Computed values

According to r2SCAN, Au2Cu2Pd (I4/mmm) has a volume of 14.6 Å³ per atom.
At the r2SCAN+rVV10 level, NiBiO3 (P21/c) shows a volume of 11.1 Å³ per atom.
According to PBE, Al2NdSi2 (P-3m1) has a volume of 21.2 Å³ per atom.
At the r2SCAN+U level, MnLa2LiO6 (R-3) shows a volume of 11.4 Å³ per atom.
At the PBE level, IrThSi (I41md) shows a volume of 21.1 Å³ per atom.
At the r2SCAN level, Ca5Mg2Rh9B2 (P-6m2) shows a volume of 16.8 Å³ per atom.
According to r2SCAN+rVV10, Pt3V (Pm-3m) has a volume of 14.7 Å³ per atom. As measured, Pt3V (Pm-3m) has a volume of 14.59 Å³/atom (diffraction).
At the r2SCAN+rVV10 level, Au2Se4O11 (C2/c) shows a volume of 14.6 Å³ per atom. In the lab, Au2Se4O11 (C2/c) shows a volume of 14.73 Å³/atom (diffraction).
According to rev-vdW-DF2, OsTl2KO6 (C2/m) has a volume of 18.7 Å³ per atom.
At the rev-vdW-DF2 level, MoNbZr2Cl2 (P4mm) shows a volume of 19.7 Å³ per atom.
At the r2SCAN+rVV10 level, BiBaTeS2 (P21/m) shows a volume of 29.7 Å³ per atom.
According to r2SCAN+rVV10, Cs2WSe4 (Pnma) has a volume of 36.1 Å³ per atom.
At the r2SCAN level, Ga6Mn6Tm (Amm2) shows a volume of 15.7 Å³ per atom.
According to r2SCAN+rVV10, PtNaRbS2 (Cmc21) has a volume of 23.4 Å³ per atom.
At the r2SCAN+rVV10 level, AlGa2ZnNiGd (Cmcm) shows a volume of 16.5 Å³ per atom.
According to r2SCAN, Tl2SiTe3 (P-1) has a volume of 35.1 Å³ per atom.
At the PBE level, K3LuCl6 (P-31c) shows a volume of 35.2 Å³ per atom.
According to PBE0, matlockite-type PbBrF has a volume of 22.9 Å³ per atom. As measured, it has a volume of 22.10 Å³/atom (diffraction).
At the r2SCAN level, Ru9Th2B6 (P6/mmm) (nonmagnetic calculation) shows a volume of 13.8 Å³ per atom.
At the r2SCAN level, SnCd2Cu3 (P63/mmc) shows a volume of 16.5 Å³ per atom.
At the r2SCAN level, Ag2GeS3 (Cc) shows a volume of 22.2 Å³ per atom. Experimentally, Ag2GeS3 (Cmc21) has a volume of 22.06 Å³/atom (diffraction).
At the r2SCAN+rVV10 level, V2OBr2 (P-3m1) shows a volume of 17.6 Å³ per atom.
According to r2SCAN, ThPt2P2 (P4/nmm) has a volume of 17.9 Å³ per atom.
At the r2SCAN level, HoClF2 (P42/mnm) shows a volume of 21.1 Å³ per atom.